GeS, sheet, at the lattice parameters of GeSe by r²SCAN → calculated direct band gap 2.030 eV
tetragonal SnGeSi6 [P-42m] by SevenNet-l3i5 (machine-learned potential) → lowest optical-branch frequency at the BZ center (negative for an imaginary mode) 97.07 cm^-1
Sc2In2AlN5 [R3m] by PET-OMat-S+D3(BJ) (machine-learned potential) → elastic stiffness c44 112.3 GPa, Poisson's ratio (Hill) 0.241, v_L (polycrystal) 7.632 km/s, aggregate shear-wave velocity V_S 4.459 km/s, Debye temperature Θ_D from the average sound velocity 657.6 K
orthorhombic NiGe, uniaxially strained by +0.8% along [100] by CHGNet 0.3.0 (machine-learned potential) → volume per atom 13.7 Å³/atom; vs experimental value: unstrained NiGe (Pnma): volume 13.40 Å³/atom (diffraction)